First-principles data

compound  symmetry  system  functional  result  lab value
CuZn₂O₃  P4̄m2  -  r2SCAN  computed band-gap energy 0.5 eV  -
yttrium arsenate  Cmcm  -  r2SCAN  bulk elastic modulus 62 GPa  YAsO4 (zircon, I41/amd): bulk modulus 142 GPa (powder, 300 K, high-pressure XRD)
CsMoO₃F  I4̄2m  -  HSE06 with spin-orbit coupling  ΔE_g (smallest vertical gap minus band gap, HSE06 with SOC) 0.00 eV; HSE06 band gap reduction due to spin-orbit coupling 0.00 eV  -
Ag2ZnCoS3  P63/mmc  -  r2SCAN+rVV10  net magnetization 0.0 Bohr magnetons per atom  -
Ge₃WN₄  P3̄m1  -  r2SCAN  formation energy -0.2 eV per atom  -
Fe₃Co₄Sb  P4/mmm  -  r2SCAN  volume 13 A^3/atom  -
Cu3Co9O16  P-4  -  r2SCAN+U  maximum local moment m_max 2.51 Bohr magnetons; μ_0M 0.09 T; ferromagnetic stabilization energy relative to the lowest competing magnetic order -2 meV per magnetic atom  -
ZnSn₂VO₆  R3  -  r2SCAN+U  volume 12 A^3/atom  -
Ca₂RuO₅  P2₁/c  -  r2SCAN+rVV10  formation energy -2.2 eV per atom  -
VSnAs₂  P1̄  -  r2SCAN+rVV10  ρ_calc 6.47 g cm⁻³; energy above the lowest-energy combination of other phases 59 meV atom⁻¹; energy of cohesion 3.95 eV per atom; total DOS at the Fermi energy 0.27 per eV per atom  -
PtIr₂O₆  R3̄m  -  r2SCAN  volume 12 A^3/atom  -
Li₃Fe₂SbO₆  Cm  -  r2SCAN+U  formation energy -1.9 eV per atom  -
Cd₃BeTe₄  I4̄2m  light: lamp, lifetime: 1, gap: HSE06, bands: semilocal  a photovoltaic cell's simulation (drift-diffusion, with HSE06's gap and AMSET on r2SCAN's bands)  PCE under the lamp 30.4 %; V_oc under lamp light 0.86 V; short-circuit responsivity under the lamp spectrum 450 mA/W; FF under lamp light 79 %  -
AcSbS₃  P2₁/c  -  r2SCAN+rVV10  volume 26 A^3/atom  -
Y₂ScZrO₅N  P31m  -  r2SCAN  bulk elastic modulus 170 GPa  -
Pt₂CuGe  I4/mmm  -  r2SCAN  formation energy -0.3 eV per atom  -